trigonal In3SbBi2 (P3m1) was studied in PW91+SOC (remark: doubtful), where its D(E) averaged from about 0.2 eV below to about 0.2 eV above EF equals 0.087 states/eV per atom.

Within r2SCAN, NbTa5IrPt (Pmm2) (+1% biaxial strain in the (100) plane) is found to have a D(E) averaged from about 0.2 eV below to about 0.2 eV above EF of 0.708 states/eV per atom, a total energy per atom referenced to zero strain of 5.497 meV/atom and a ⟨σ∥⟩ (tension positive) of 5.111 GPa.

Pt3PdGe2Si2 (Pm) (-0.8% uniaxial strain along [001]) was studied in r2SCAN, where its D(E) averaged from about 0.2 eV below to about 0.2 eV above EF equals 0.231 states/eV per atom, its total energy per atom referenced to zero strain equals 0.523 meV/atom and its σ (uniaxial, tension positive) equals -1.295 GPa.

Ti2AgIn (P4mm) was studied in r²SCAN+rVV10, where its D(E) averaged from about 0.2 eV below to about 0.2 eV above EF equals 0.918 states/eV per atom and its mean Fermi velocity ⟨vF⟩ equals 2.753 10⁵ m/s.

Within LDA, Ag3Cu3In2 (Pmm2) is found to have a D(E) averaged from about 0.2 eV below to about 0.2 eV above EF of 0.315 states/eV per atom.

Within LDA, rhombohedral GePbC2 (R3m) is found to have a D(E) averaged from about 0.2 eV below to about 0.2 eV above EF of 0.360 states/eV per atom and a mean Fermi velocity ⟨vF⟩ of 4.895 10⁵ m/s.

Within PBEsol, Al4NPAs2 (P-42m) (on the lattice of Ga4NPAs2) (remark: doubtful) is found to have a D(E) averaged from about 0.2 eV below to about 0.2 eV above EF of 0.034 states/eV per atom.

Ni4GeSi3 (Pm) (+2% uniaxial strain along [010]) was studied in PW91, where its D(E) averaged from about 0.2 eV below to about 0.2 eV above EF equals 0.294 states/eV per atom.

orthorhombic V2NiSi6 (Immm) was studied in r2SCAN, where its D(E) averaged from about 0.2 eV below to about 0.2 eV above EF equals 0.462 states/eV per atom.

Measurements on unstrained FePt (P4/mmm) find an ordered moment of 2.8 μB (for Fe). cubic FePt (Pm-3m) (on the lattice of FeNi) was studied in AM05, where its D(E) averaged from about 0.2 eV below to about 0.2 eV above EF equals 1.449 states/eV per atom, its mean Fermi velocity ⟨vF⟩ equals 3.407 10⁵ m/s, its DOS spin polarization near EF equals -46.37 % and its largest on-site spin moment equals 2.387 μB.

Within PBE, a 2D sheet of WMo2ReS8 is found to have a D(E) averaged from about 0.2 eV below to about 0.2 eV above EF of 0.374 states/eV per atom.

Within optB88-vdW, rhombohedral Mn2Ni4MgSi (R-3m) is found to have a D(E) averaged from about 0.2 eV below to about 0.2 eV above EF of 0.662 states/eV per atom, a DOS spin polarization near EF of -24.44 % and a largest on-site spin moment of 3.254 μB.

Within r2SCAN, CsAgF3 perovskite (I4/mcm) is found to have a D(E) averaged from about 0.2 eV below to about 0.2 eV above EF of 0.213 states/eV per atom.

Within PBE, TaNb2B2 (P4/mbm) is found to have a D(E) averaged from about 0.2 eV below to about 0.2 eV above EF of 0.275 states/eV per atom.

orthorhombic HfSiC2 (Pmm2) was studied in r2SCAN, where its D(E) averaged from about 0.2 eV below to about 0.2 eV above EF equals 0.336 states/eV per atom.

cubic Rb2TeBrF6 (Fm-3m) was studied in optB88-vdW, where its D(E) averaged from about 0.2 eV below to about 0.2 eV above EF equals 0.423 states/eV per atom.

Within PBEsol, tetragonal Ti4Ru5Ni (P4/mmm) (-0.5% biaxial strain in the (110) plane) is found to have a D(E) averaged from about 0.2 eV below to about 0.2 eV above EF of 0.783 states/eV per atom, a DOS spin polarization near EF of -11.84 %, a largest on-site spin moment of 0.583 μB, a total energy per atom referenced to zero strain of 0.929 meV/atom and a ⟨σ∥⟩ (tension positive) of -2.155 GPa.

V2CrO6 (I-42m) was studied in PBE, where its D(E) averaged from about 0.2 eV below to about 0.2 eV above EF equals 0.497 states/eV per atom, its DOS spin polarization near EF equals 95.28 % and its largest on-site spin moment equals 1.389 μB.

Na2InSn (F-43m) was studied in PBEsol, where its D(E) averaged from about 0.2 eV below to about 0.2 eV above EF equals 0.592 states/eV per atom, its mean Fermi velocity ⟨vF⟩ equals 6.736 10⁵ m/s, its single-crystal elastic constant C11 equals 25.61 GPa, its single-crystal elastic constant C12 equals 30.05 GPa and its single-crystal elastic constant C44 equals 8.39 GPa.

Within PBEsol, tetragonal CuCo4Ni3 (P-4m2) is found to have a D(E) averaged from about 0.2 eV below to about 0.2 eV above EF of 1.111 states/eV per atom, a DOS spin polarization near EF of -71.80 % and a largest on-site spin moment of 1.717 μB.

W2As3 (C2/m) was studied in r²SCAN+rVV10, where its D(E) averaged from about 0.2 eV below to about 0.2 eV above EF equals 0.345 states/eV per atom.

orthorhombic Eu2CrMnBi4 (Imm2) was studied in r2SCAN (remark: doubtful), where its D(E) averaged from about 0.2 eV below to about 0.2 eV above EF equals 0.741 states/eV per atom and its DOS spin polarization near EF equals 0.59 %.

tetragonal InBi (P4/nmm) was studied in r²SCAN+D4 (remark: doubtful: it relaxed to a cell whose proportions differ from the given one's by over 8%), where its D(E) averaged from about 0.2 eV below to about 0.2 eV above EF equals 0.246 states/eV per atom and its mean Fermi velocity ⟨vF⟩ equals 7.021 10⁵ m/s.

Within LDA, Co3FeSi4 (R3) is found to have a D(E) averaged from about 0.2 eV below to about 0.2 eV above EF of 0.759 states/eV per atom and a largest on-site spin moment of 0.000 μB.